Simulation summary

Formula; Symmetry; Case; Theory; Remark; Result; experiment
NiO; -; sheet; DFT (PBE); -; "density of states within about 0.2 eV of the Fermi energy 0.640 states/eV per atom; spin polarization near E_F -44.66 %; maximum spin magnetic moment on a single atom 0.957 Bohr magnetons"; -
orthorhombic CoCu2Al; Cmmm; -; DFT (PBE); -; volume 12 A^3/atom; -
corundum V2O3; -; at 15 GPa; PBE+rVV10L+U; -; net magnetization 0.8 μ_B/atom; -
orthorhombic ZrSiGe2; Pmm2; -; DFT-LDA; without LO-TO splitting; highest phonon wavenumber at q = 0 (without LO–TO splitting) 355 cm^-1; -
rhombohedral GaAs; R-3m; -; DFT (PBE); -; volume 24 A^3/atom; GaAs (F-43m): volume 22.59 Å³/atom (diffraction)
wurtzite GaSb; P63mc; on the lattice of AlSb; DFT (PBE); -; "mean NN distance 2.696 angstrom; ⟨d⟩ from the Ga site to its 4 NNs 2.698 angstrom"; -
rhombohedral Bi3Sb; R3m; +1% biaxial strain in the (0001) plane; PET-OMAD-S (machine-learned potential); -; "strain energy 1.399 meV/atom; average in-plane stress (tensile positive) 0.655 GPa"; -
hexagonal Al2NP; P-6m2; -; vdW-DF-cx; without LO-TO splitting; highest phonon wavenumber at q = 0 (without LO–TO splitting) 738 cm^-1; -